Simulation summary

r2SCAN+SOC predicts that K₂Mg₂AsBi (space group P4mm) has a cell volume per atom of 30 Å³ per atom.

PET-MAD-S 1.6 (machine-learned potential) predicts that SnSi₈C (space group Cm) has a cell volume per atom of 19 Å³ per atom.

rSCAN gives ordered PbSe₀.₅Te₀.₅ (space group I4₁/amd) a cell volume per atom of 32 Å³ per atom.

r2SCAN+D3(BJ) gives cubic CaZrF₆ (space group Fm3̄m) a cell volume per atom of 19 Å³ per atom.

GGA-PBEsol gives Ba3SrNb2O9 (space group P-3m1) a cell volume per atom of 15 Å³ per atom. Experiment gives Ba3SrNb2O9 (P63/mmc) a volume of 16.33 Å³/atom (diffraction).

PET-OMat-S (machine-learned potential) predicts that Ca₃ScNSb₂ (space group Immm) has a cell volume per atom of 25 Å³ per atom.

r²SCAN gives Sn₁₄SiC (space group I4̄2m) a cell volume per atom of 31 Å³ per atom.

LAK gives cubic BAs a cell volume per atom of 14 Å³ per atom. Experiment gives it a volume of 13.63 Å³/atom (diffraction).

MACE-MPA-0 (machine-learned potential) gives rocksalt SrS a cell volume per atom of 28 Å³ per atom. As measured, it has a volume of 27.14 Å³/atom (diffraction).

PBE0-1/3 gives Ga₆PSb₃As₂ (space group C2) a cell volume per atom of 25 Å³ per atom.

GGA-PBEsol predicts that ordered CuIn₀.₂₅Ga₀.₂₅Al₀.₅S₂ (space group Amm2) has a cell volume per atom of 19 Å³ per atom.

GGA-PBEsol gives Mg3PtAu2 (space group P4/mmm) a cell volume per atom of 17 Å³ per atom.

EAM (force field) predicts that TaPt₈ (space group I4/mmm) has a cell volume per atom of 15 Å³ per atom.

GGA-PBEsol gives Sc₂Se (space group Pnma) a cell volume per atom of 20 Å³ per atom.

SevenNet-l3i5 (machine-learned potential) gives MgLu2TiO6 (space group P21/c) a cell volume per atom of 11 Å³ per atom.

vdW-DF-cx predicts that Tl₂LiAgBr₂Cl₂ (space group Pmm2) has a cell volume per atom of 27 Å³ per atom.

GGA-PBEsol gives MgHg3SeTe3 (space group Cm) a cell volume per atom of 33 Å³ per atom.

HSE predicts that CdV2O6 (space group Amm2) has a cell volume per atom of 17 Å³ per atom. Experiment gives CdV2O6 (C2/m) a volume of 12.01 Å³/atom (diffraction).

MACE-MPA-0 (machine-learned potential) gives Sr₄ZnIn₃ (space group P4/mmm) a cell volume per atom of 33 Å³ per atom.

HSE06+D3 gives ordered BiSbS₁.₅Te₁.₅ (space group Pm) a cell volume per atom of 30 Å³ per atom.

HSE12s predicts that La₂GaAl₂Si₃ (space group Pm) has a cell volume per atom of 21 Å³ per atom.

BLYP gives Nb₂SnO₆ (space group C2/m) a cell volume per atom of 15 Å³ per atom. Experiment gives Nb2SnO6 (C2/c) a volume of 12.87 Å³/atom (diffraction).

r²SCAN predicts that antiferroelectric NaCN has a cell volume per atom of 16 Å³ per atom.

MACE-MPA-0 (machine-learned potential) predicts that Ca₂Pd₃ (space group P4/mbm) has a cell volume per atom of 21 Å³ per atom.